Computed values

Q: What does MS1 give for trigonal In5AlN4Sb2 (P3m1)?
A: The energy of formation is -0.04 eV per atom.

Experiment gives IrGe (Pnma) a formation enthalpy of -66.2 kJ/mol (by direct synthesis calorimetry).
Q: What does MACE-MPA-0 (machine-learned potential) give for hexagonal IrGe (P63/mmc)?
A: The energy of formation is -0.25 eV per atom.

Q: What does HSE give for InGa2BP4 (P-42m) (remark: doubtful: it includes the strain energy of another functional's geometry)?
A: The energy of formation is -0.25 eV per atom.

Q: What does GGA-PBEsol give for Sc3IrO6 (R-3)?
A: The energy of formation is -2.86 eV per atom.

Task: estimate the LDA result for hexagonal TaTi3Se6Te2 (P-6m2) (remark: doubtful: it includes the strain energy of another functional's geometry).
Answer: energy of formation -0.84 eV per atom

Task: estimate the r2SCAN+SOC result for orthorhombic Zn2InSb2 (Fmm2).
Answer: energy of formation 0.01 eV per atom

Q: What does r²SCAN give for monoclinic MnCo2Bi3S6 (C2/m) (remark: doubtful: it includes the strain energy of another functional's geometry)?
A: The energy of formation is -0.44 eV per atom.

Q: What does HSE give for Cs2Hg2Se3 (C2/m)?
A: The energy of formation is -0.75 eV per atom.

Q: What does vdW-DF2 give for tetragonal CaZr2Pt3 (P4/mmm) (remark: doubtful: it includes the strain energy of another functional's geometry)?
A: The energy of formation is -1.05 eV per atom.

Q: What does LDA give for FeCdSn5 (Ama2) (remark: doubtful: it includes the strain energy of another functional's geometry)?
A: The energy of formation is 0.06 eV per atom.

Q: What does r2SCAN+SOC give for tetragonal MgPt5Pd2 (I4/mmm) (remark: doubtful: it includes the strain energy of another functional's geometry)?
A: The energy of formation is -0.33 eV per atom.

In the lab, CaO2 (C11, I4/mmm) shows a formation enthalpy of -652.7 kJ/mol, or -2.255 eV/atom (298.15 K).
Task: estimate the HSE result for cubic CaO2 (Fm-3m) (remark: doubtful: it includes the strain energy of another functional's geometry).
Answer: energy of formation -0.68 eV per atom

Experimentally, LaPt (Cmcm) has a formation enthalpy of -199 kJ/mol (298 K, high temperature calorimetry).
Task: estimate the LDA result for hexagonal LaPt (P63/mmc).
Answer: energy of formation -1.07 eV per atom

Task: estimate the MACE-MPA-0 (machine-learned potential) result for tetragonal Ta3Cr5 (P4/mmm).
Answer: energy of formation 0.02 eV per atom

Q: What does LDA give for orthorhombic WAlSe4 (Cmmm) (remark: doubtful: it includes the strain energy of another functional's geometry)?
A: The energy of formation is -0.31 eV per atom.

Q: What does MACE-MPA-0 (machine-learned potential) give for cubic perovskite PbHfO3?
A: The energy of formation is -2.71 eV per atom.